## Ga2Al5P4As3 in R3m
DFT-r2SCAN results
harmonic mean of the directional hole effective masses: 0.316 m_e

## Ti2Ir6B in Fm-3m
PET-OMat-S (machine-learned potential) results
remark: without LO-TO splitting
highest phonon wavenumber at q = 0 (without LO–TO splitting): 716 cm-1

## AuAgPd6In4 in P3m1
DFT-r2SCAN results
near-Fermi-level density of states (DOS, window half-width ≈ 0.4 eV): 0.342 states/eV per atom

## Sr2UZnO6 in Fm-3m
DFT-r2SCAN results
enthalpy of formation: -3.0 eV per atom

## Hf3Zr3RhSb2 in P-62m
DFT-r2SCAN results
volume per atom: 21 Å³/atom

## FeCu2Co2Pt4 in Cm
EAM (force field) results
volume per atom: 13 Å³/atom

## Ca3Mg6Sb2NAs3 in P31m
DFT-HSE06 results
enthalpy of formation: -0.9 eV per atom

## UGa2 in P6/mmm
DFT-r2SCAN results
remark: doubtful: the cell's symmetry or starting geometry may have kept it from a lower structure
volume per atom: 19 Å³/atom
experiment: volume = 20.52 Å³/atom (diffraction)